Calculated properties

Formula, Space group, Case, Theory, Remark, Result, expt.
VF2, Pa-3, temperature: 300, Boltzmann equation in the hybrid HSE06, without scattering by spins, "average κL at 300 K (HSE06, BTE) 14.97 W/m-K; lattice thermal conductivity along the least conductive direction at 300 K (BTE, HSE06) 14.97 W/m-K; κph anisotropy ratio (max/min, 300 K, HSE06-BTE) 1.00", -
tetragonal SnP, -, -, G₀W₀@r2SCAN, -, hot-electron lifetime at 2 eV (G0W0) 18.0 fs; mean free path for inelastic scattering of 2 eV electrons at the G0W0 level 15.6 nm; mean free path for inelastic scattering of 5 eV electrons at the G0W0 level 2.7 nm; G0W0 quasiparticle lifetime of holes 2 eV below the Fermi level 16.1 fs; G0W0 hole inelastic mean free path at 2 eV 13.4 nm, -
Cu₂CdGeSe₂S₂, "C2, #5", -, phonons at Γ and the response to a field (r2SCAN), -, static dielectric constant used in AMSET 12.5; polar phonon effective energy ħω_eff 25 meV, -
V₂O₅, "Cc, #9", "temperature: 900, bands: hse06, carriers: electrons, doping: 19", "AMSET without the carriers' screening of phonons (r2SCAN's bands fitted to HSE06's, with spin-orbit coupling)", -, "n-type Seebeck coefficient S (10¹⁹ cm⁻³, 900 K, AMSET) -466 uV/K; peak n-type thermoelectric power factor S²σ at 900 K from AMSET 2.3 μW/(cm K²); n-type PF_max at 900 K (AMSET, best axis) 4.6 μW/(cm K²); ratio of the maximum n-type power factor along the best axis to the worst-axis power factor at the same carrier concentration (AMSET, 900 K) 4.8; maximum figure of merit zT under electron doping at 900 K using an assumed lattice thermal conductivity 0.19", -
CaMgCd₂O₄, "Pmn2₁, #31", -, DFT-r2SCAN, -, magnetic moment per atom 0.00 μB/atom, -
Li₂CuVSe₂S₂, "Pmn2₁, #31", -, DFT-r2SCAN, -, shear modulus G 13 GPa; tensile modulus 34 GPa, -
K2MoO4, C2/m, -, r2SCAN+rVV10, -, shear modulus G 12 GPa; tensile modulus 31 GPa, -
Li₃Hf₂Zr₂Ni₄In₃Pb, "Cm, #8", temperature: 300, DFT-r2SCAN, -, c-axis κ_lat at 300 K from first-principles Boltzmann transport (r²SCAN) 5.05 W/m-K, -
CuHg₂AlSe₄, "I4̄2m, #121", temperature: 300, DFT-r2SCAN, -, "r2SCAN Boltzmann-transport lattice thermal conductivity κl along the best-conducting direction at 300 K 1.03 W/m-K; isotopically pure average lattice thermal conductivity at 300 K (r2SCAN, BTE) 0.90 W/m-K; Γ_4ph/Γ_total of heat-carrying phonons (r2SCAN, 300 K) 33 %; κ-weighted median phonon MFP (r2SCAN, BTE, 300 K) 6.9 nm; lattice thermal conductivity κa at 300 K from r2SCAN BTE calculations 1.03 W/m-K; component of the lattice thermal conductivity tensor along b at 300 K (DFT-r2SCAN, BTE) 1.03 W/m-K", -
Fe₅Ni₄Si₁₈, "I4/mmm, #139", -, DFT-r2SCAN, -, shear modulus G 67 GPa; tensile modulus 179 GPa, -
SrO₂, "I4/mmm, #139", -, rev-vdW-DF2, -, mean atomic volume 14.0 Å³/atom, volume = 13.76 Å³/atom (diffraction)
kyanite-type Al₂GeO₅, "P1̄, #2", temperature: 300, DFT-HSE06, -, "κL along c at 300 K (HSE06, phonon BTE) 21.87 W/m-K", -